First-principles data

According to HSE06, Ba2Ge (Pnma) has a calculated energy gap of 0.3 eV.
According to r2SCAN with spin-orbit coupling, BiIInSe2 (R3m) has a linear spin-splitting coefficient at the valence band maximum (r2SCAN) of 0.63 eV Å and a valley splitting at the valence band maximum (r2SCAN) of 0.000 meV.
At the PBE level, Os2PtZr3 (P-3m1) shows a ΔHf of -0.6 eV/atom.
According to GW (G₀W₀@r2SCAN), Ge3Ir2Te3 (R-3) (start: r²SCAN) has a calculated energy gap of 1.0 eV.
According to HSE06, zircon-type O4PSc (I4_1/amd) has an ion-clamped dielectric constant of 3.33, a minimum optical phonon frequency at q = 0 of 134 cm-1 and an ω_max(Γ) with LO–TO splitting of 1223 cm-1.
According to r2SCAN+rVV10, KCl3 (Pa-3) has a ΔHf of -1.3 eV/atom.
According to r2SCAN, C4MgO4 (C2/m) has a magnetic moment of 0.0 Bohr magnetons per atom.
According to r2SCAN, for the best-conducting or the mean polarisation, CTi2Tl MAX phase (wavelength: 633, thickness: 10) has a ħω_p of the lowest plasmon (most conductive polarisation or polarisation average) of 12.17 eV.
At the r2SCAN level, H3Ni2Rh (I4/mmm) shows a wavenumber of the softest optical phonon of 67 cm-1, a frequency of the highest optical mode at q = 0 neglecting LO–TO splitting of 1055 cm-1 and a hydrogen vibration frequency with the remaining atoms frozen of 579 cm-1.
At the r2SCAN+rVV10 level, IrSi3Th (I4mm) shows a magnetic moment of 0.0 Bohr magnetons per atom.
At the r2SCAN level, OsScTcW (P4/nmm) shows an electrical resistivity due to phonon scattering at 300 K in the direction of highest conductivity, calculated with r²SCAN of 6.95 μΩ-cm, a r2SCAN electrical resistivity anisotropy ratio (max/min) of 1.42, a phonon contribution to the resistivity at 77 K (Ziman formula, r2SCAN meta-GGA) of 1.07 μΩ-cm, a phonon-limited temperature coefficient of resistivity α (r2SCAN, 300 K) of 0.371 % per K, an electron transport lifetime τtr at 300 K (Drude model, r2SCAN) of 39.8 fs and a Drude plasma frequency calculated with r2SCAN of 3.99 eV.
According to r2SCAN, Mo3Sc2Si4 (Pnma) has an atomic volume of 16 Å3/atom.
At the r2SCAN+rVV10 level, BeF3Na (P2_1) shows an atomic volume of 11 Å3/atom.
According to time-dependent LDA, AlBr6Cs2K (Fm-3m) has a main peak position of the TDDFT energy-loss function of 20.4 eV.
According to r2SCAN, Mo8P5 (Pm) has a density ρ of 8.24 g/cm3, a decomposition energy ΔEd (compound minus competing phases) of 31 meV atom⁻¹, an E_coh of 5.28 eV/atom and a density of states at the Fermi energy of 0.54 per eV per atom.
According to optB86b-vdW, BrInMgS2 (R-3m) has a ΔHf of -1.1 eV/atom.
According to linear response in r2SCAN, Ge2Os2Th (I4/mmm) has a λ of 0.39.
At the HSE06 level, double perovskite Cs2AgInBr6 (Fm-3m) shows a calculated direct gap Eg^dir of 1.28 eV. In the lab, it shows an optical gap of 2.36 eV (powder, diffuse reflectance).
According to PBEsol, Reuss's bound at 300 K, Be2MgN2 (P-3m1) has a Reuss lower bound on the bulk modulus at T = 300 K from GGA-PBEsol of 180 GPa.
According to r2SCAN+rVV10, AlHf5Pb2 (I4/mcm) has an atomic volume of 21 Å3/atom.
According to r2SCAN, Li2O3Pb (C2/c) has an atomic volume of 11 Å3/atom.
According to an independent-particle absorption spectrum (r2SCAN, shifted to HSE06's gap), Cd(HCO2)(OH) (Pmn2_1) (gap: HSE06, wavelength: 589, thickness: 500) has a calculated absorption onset offset E_onset − Eg of 0.17 eV, a spread of the absorption onset energy E_onset between polarisations of 0.31 eV, an α at λ = 589 nm of 0.00 per μm, a maximum theoretical power conversion efficiency (PCE) of a solar absorber layer 500 nm thick of 0.0 %, a real part of the complex refractive index at 589 nm of 1.71 and a double refraction for 589 nm light of 0.178.
At the r2SCAN level, Ga2Li2Os (R-3m) shows a magnetic moment of 0.0 Bohr magnetons per atom.
According to r2SCAN, O6ReTa (R3) has a density ρ of 7.12 g/cm3, a decomposition energy ΔEd (compound minus competing phases) of 17 meV atom⁻¹ and an E_coh of 6.33 eV/atom.
At the r2SCAN+rVV10 level, ClLuO3Zr (P4/nmm) (remark: without LO-TO splitting) shows a highest Γ-point phonon frequency of 677 cm-1.
At the HSE06 level, LuNaTe2 (R-3m) shows a calculated direct gap Eg^dir of 3.23 eV.
According to r2SCAN+rVV10, BaCrO3 (P4/mmm) has a magnetic moment of 0.0 Bohr magnetons per atom.
According to r2SCAN+rVV10 with independent particles and HSE06's gap, Cl2NbSe2 (C2/m) has an ion-clamped dielectric constant within the independent-particle approximation (IPA) of 6.77, a spread of the absorption onset energy E_onset between polarisations of 1.14 eV, a maximum theoretical power conversion efficiency (PCE) of a solar absorber layer 500 nm thick of 19.9 % and an α at λ = 589 nm of 1.06 per μm.
At the r2SCAN level, LiPt2Zn (P4/mmm) shows a density ρ of 14.37 g/cm3, a decomposition energy ΔEd (compound minus competing phases) of 13 meV atom⁻¹, an E_coh of 4.24 eV/atom and a density of states at the Fermi energy of 0.26 per eV per atom.
At the r2SCAN level, HK2NbO4 (Fdd2) shows a density ρ of 3.70 g/cm3, a decomposition energy ΔEd (compound minus competing phases) of -10 meV atom⁻¹ and an E_coh of 5.01 eV/atom.
According to a learned potential, Reuss's bound at 300 K, on a structure that the potential relaxed and DFT didn't, KMo3Te3 (P6_3/m) has a Reuss bulk modulus at 300 K from a machine-learning interatomic potential of 26 GPa.
At the HSE06 level, AgNaSe (P4/nmm) shows a calculated direct gap Eg^dir of 0.91 eV, a density ρ of 5.27 g/cm3 and a decomposition energy ΔEd (compound minus competing phases) of 8 meV atom⁻¹.